DFT results

Q: What does PET-OMat-S (machine-learned potential) give for Nb2PtNi3 (space group Pmm2)?
A: The volume is 14.0 Å3/atom.

Q: What does PET-MAD-S 1.6+D3(BJ) (machine-learned potential) give for Be2Zn3S5 (space group R3m)?
A: The volume is 17.2 Å3/atom.

Q: What does revTPSS give for GaAl5As4Sb2 (space group P3m1)?
A: The volume is 25.0 Å3/atom.

Task: estimate the DFT (PBEsol) result for Fe10CoPt (space group P-1).
Answer: volume 11.6 Å3/atom

Task: estimate the DFT (PBEsol) result for Sr3CoZnO6 (space group R-3c) (spin-paired calculation).
Answer: volume 12.6 Å3/atom
Measurements on Sr3CoZnO6 (R-3c) find a volume of 13.04 Å³/atom (295 K, diffraction).

Q: What does r2SCAN meta-GGA give for NaLa2TaO6 (space group P21/c)?
A: The volume is 13.9 Å3/atom.

Task: estimate the DFT (PBEsol) result for CaCu4In (space group F-43m) (+3% (110) biaxial strain).
Answer: volume 15.8 Å3/atom

Q: What does DFT-LDA give for rock salt BaS (space group Fm-3m) (+2.4% (111) biaxial strain)?
A: The volume is 31.8 Å3/atom.
In the lab, unstrained BaS (Fm-3m) shows a volume of 32.58 Å³/atom (diffraction).

Task: estimate the r2SCAN meta-GGA result for Pd5Cu (space group Cmmm) (-0.75% biaxial strain in the (001) plane).
Answer: volume 14.4 Å3/atom

Q: What does DFT (PBEsol) give for CaNiO3 (space group Pm-3m) (remark: doubtful)?
A: The volume is 10.2 Å3/atom.

Q: What does r2SCAN meta-GGA give for UPdBi2 (space group P4/nmm)?
A: The volume is 25.7 Å3/atom.

Q: What does r2SCAN meta-GGA give for Ti2ZrO6 (space group P-3m1)?
A: The volume is 9.8 Å3/atom.